DFT results

r2SCAN+D3(BJ) predicts that In incorporated on the Mo sublattice (InMo) in 2H-molybdenum diselenide (12.5% In doping) has an a-axis length of 3.374 Å, a cell parameter along the c axis of 12.87 Å, an avg. dopant–NN distance (6 neighbors) of 2.667 Å and a change in average atomic volume of 3.320 %.
DFT-PBEsol gives Au4Al (R-3m, no. 166) an a-axis length of 2.965 Å, a cell parameter along the c axis of 32.94 Å, a density ρ of 16.19 g/cc, an avg. NN distance rNN of 2.724 Å and a shortest nearest-neighbor distance of 2.625 Å. In experiments on Au4Al (cubic, P4132), the density is 16.2 g/cm³.
DFT-PBE predicts that InGaAs2 (R3m, no. 160) has an a-axis length of 4.224 Å and a cell parameter along the c axis of 41.46 Å.
DFT-r2SCAN predicts that Zn incorporated on the Mn sublattice (ZnMn) in MnAlO3 (P-1, no. 2) (site fraction 1/6) has an a-axis length of 4.816 Å, a b-axis length of 4.900 Å, a cell parameter along the c axis of 5.177 Å, an avg. dopant–NN distance (5 neighbors) of 2.063 Å and a change in average atomic volume of -1.098 %.
DFT-PBE predicts that Pt2GeSi (Pmn21) has an a-axis length of 3.653 Å, a b-axis length of 5.806 Å, a cell parameter along the c axis of 6.078 Å, a density ρ of 12.64 g/cc, an avg. NN distance rNN of 2.482 Å and a shortest nearest-neighbor distance of 2.439 Å.
DFT-PBE gives Si incorporated on the As sublattice (SiAs) (next to 3 Al and 1 Ga) in Ga3Al2P3As2 (Cm, no. 8) (site fraction 1/6) an a-axis length of 13.15 Å, a b-axis length of 3.938 Å, a cell parameter along the c axis of 9.706 Å, an avg. dopant–NN distance (4 neighbors) of 2.423 Å and a change in average atomic volume of -0.038 %.
rev-vdW-DF2 predicts that NbWS2Te2 (P-6m2, no. 187) has an a-axis length of 3.415 Å and a cell parameter along the c axis of 13.03 Å.
PBE+D3(BJ) gives NbWS4 (Pmmn) an a-axis length of 3.231 Å, a b-axis length of 11.95 Å and a cell parameter along the c axis of 5.607 Å.
DFT-PBEsol predicts that C incorporated on the Ge sublattice (CGe) (site 1 of 2) in Ge2STe (Cm, no. 8) (site fraction 1/18) has an a-axis length of 7.067 Å, a b-axis length of 3.947 Å, a cell parameter along the c axis of 6.757 Å, an avg. dopant–NN distance (6 neighbors) of 2.697 Å and a change in average atomic volume of -1.528 %.
DFT-PBE gives lutetium tantalate (P2/c, no. 13) an a-axis length of 5.006 Å, a b-axis length of 5.754 Å and a cell parameter along the c axis of 5.249 Å. In experiments on it, a = 5.237, b = 5.424, c = 5.058 Å (M'-type fergusonite, P2/a, ceramic, P2/a setting, powder XRD, on the paper's own axes).
DFT (LDA) gives Sn3Si5 (R3m) (under +1.6% of biaxial strain in the (0001) plane) an a-axis length of 4.182 Å and a cell parameter along the c axis of 40.01 Å.
PBE+D3(BJ) gives SbScSe2Te (R3m, no. 160) an a-axis length of 3.984 Å, a cell parameter along the c axis of 28.62 Å, a density ρ of 5.728 g/cc, an avg. NN distance rNN of 2.791 Å and an average layer spacing d_avg of 9.540 Å.
DFT-PBEsol gives HfTiBN (R3m, no. 160) an a-axis length of 3.159 Å and a cell parameter along the c axis of 15.78 Å.
DFT-PBEsol gives SnSi5 (P3m1, no. 156) an a-axis length of 3.969 Å, a cell parameter along the c axis of 9.760 Å, a density ρ of 3.232 g/cc, an avg. NN distance rNN of 2.384 Å and a smallest separation between two non-hydrogen atoms of 2.339 Å.
DFT-PBEsol gives AlGaAs2 (P3m1, no. 156) an a-axis length of 3.996 Å, a cell parameter along the c axis of 6.579 Å, a density ρ of 4.499 g/cc, an avg. NN distance rNN of 2.451 Å and an average distance between Al and its 4 nearest neighbours of 2.453 Å.
DFT-PBEsol predicts that Sb incorporated on the Si sublattice (SbSi) in LaRu3Si2 (P6/mmm, no. 191) (25% Sb doping) has an a-axis length of 5.707 Å, a cell parameter along the c axis of 3.634 Å, an avg. dopant–NN distance (6 neighbors) of 2.579 Å and a change in average atomic volume of 4.724 %.